Q: What does HSEsol give for BaO9Si3Ti (space group #188)?
A: The bulk modulus is 125 GPa.
In the lab, BaO9Si3Ti (P-6c2) shows a bulk modulus of 117.9 GPa (benitoite, low-pressure hexagonal, single crystal, single-crystal X-ray diffraction compression).

Q: What does vdW-DF-cx give for skutterudite rhodium triantimonide?
A: The bulk modulus is 98 GPa.
Experiment gives it a bulk modulus of 95 GPa (skutterudite, powder, 298 K, Birch fit below 10 GPa, B0' fixed at 6, high-pressure XRD).

Task: estimate the SCAN result for niobium.
Answer: bulk modulus 178 GPa
When Nb (Im-3m) is measured, the bulk modulus is 170.3 GPa (bcc, polycrystal, 298 K).

Q: What does AM05 give for MAX-phase AlNTi2?
A: The bulk modulus is 167 GPa.
In experiments on AlNTi2 (P63/mmc), the bulk modulus is 169 GPa (MAX phase).

Task: estimate the AM05 result for chalcopyrite copper gallium diselenide.
Answer: bulk modulus 68 GPa
In the lab, it shows a bulk modulus of 71 GPa (chalcopyrite).

Task: estimate the PBE result for spinel zinc thiochromite.
Answer: bulk modulus 87 GPa
When ZnCr2S4 (Fd-3m) is measured, the bulk modulus is 96 GPa (300 K, synchrotron powder XRD in a diamond anvil cell with helium).

Task: estimate the optB88-vdW result for trippkeite (copper(II) metaarsenite).
Answer: bulk modulus 35 GPa

Q: What does revTPSS give for theta-CuAl2 (space group I4/mcm)?
A: The bulk modulus is 112 GPa.
In experiments on it, the bulk modulus is 117 GPa (powder, equation of state fit).